DFT results

- Zr5Te4 (I4/m), -1.5% biaxial strain in the (001) plane: r2SCAN meta-GGA volume 25.0 Å^3/atom [measured: unstrained Zr5Te4 (I4/m): volume = 24.74 Å³/atom (293 K, diffraction)]
- Rb2WBr6 (Fm-3m): r2SCAN meta-GGA volume 32.3 Å^3/atom [measured: volume = 32.06 Å³/atom (diffraction)]
- Pd2NiSn4 intermetallic (R-3m): PET-OMat-S (machine-learned potential) volume 20.9 Å^3/atom
- TaO (tantalum oxide) (I-4m2): DFT (PBEsol) volume 12.5 Å^3/atom [measured: TaO (Fm-3m): volume = 10.50 Å³/atom (diffraction)]
- α-CdP2, +1% biaxial strain in the (100) plane: HSE06 hybrid DFT volume 23.7 Å^3/atom [measured: unstrained CdP2 (Pna21): volume = 23.07 Å³/atom (diffraction)]
- Mo2ZrSnS8 (molybdenum zirconium tin sulfide) (Amm2): rVV10 volume 21.0 Å^3/atom
- 1T-VTe2: rev-vdW-DF2 volume 24.7 Å^3/atom [measured: VTe2 (C2/m): volume = 24.47 Å³/atom (diffraction)]
- HfWV2C4 (hafnium tungsten vanadium carbide) (C2/m): BEEF-vdW volume 10.2 Å^3/atom
- monoclinic ZrO2, -1.5% uniaxial strain along [001]: r2SCAN meta-GGA volume 11.7 Å^3/atom [measured: unstrained ZrO2 (P21/c): volume = 11.73 Å³/atom (298 K, diffraction)]
- SmCsSe2 (samarium cesium selenide) (R-3m): PET-OMat-S (machine-learned potential) volume 34.5 Å^3/atom
- ordered Rb1.5K0.5SrPb (Pm): r2SCAN meta-GGA volume 54.0 Å^3/atom
- Cu5Al2 (I4/mmm), at 2.5 GPa: DFT (PBEsol) volume 12.0 Å^3/atom
- Al4SiC4 (P63mc), -1% biaxial strain in the (0001) plane: r2SCAN-L volume 11.0 Å^3/atom [measured: unstrained Al4SiC4 (P63mc): volume = 11.20 Å³/atom (298 K, diffraction)]
- ZrBi2Sb (zirconium bismuth antimonide) (Cmc21): AM05 volume 26.7 Å^3/atom
- Al7N5P2 (I-4m2): r2SCAN meta-GGA volume 12.7 Å^3/atom
- dhcp Al (P63/mmc): PET-OMAD-S (machine-learned potential) volume 16.2 Å^3/atom [measured: Al (Fm-3m): volume = 16.41 Å³/atom (diffraction)]
- InLuOSe2 (P4/nmm): r2SCAN meta-GGA volume 20.7 Å^3/atom
- MoSrTeO6 (P312): DFT (PBEsol) volume 14.7 Å^3/atom
- Fe2InSi (iron indium silicide) (P4/mmm), spins alternating (110) planes: TM volume 12.5 Å^3/atom
- C14H10N4S4 (C2/m), -2.4% uniaxial strain along [001]: rVV10 volume 10.9 Å^3/atom
- ZrNb2GeO8 (I-42m): MACE-MPA-0 (machine-learned potential) volume 11.0 Å^3/atom
- MgCdZnHgS4 (Pmm2): DFT (PBEsol) volume 22.9 Å^3/atom
- BeHg3S4 (beryllium mercury sulfide) (P-43m): TPSS volume 23.2 Å^3/atom
- C2H7N3O2 (P-1): SevenNet-l3i5+D3(BJ) (machine-learned potential) volume 7.9 Å^3/atom [measured: volume = 7.98 Å³/atom (293 K, diffraction)]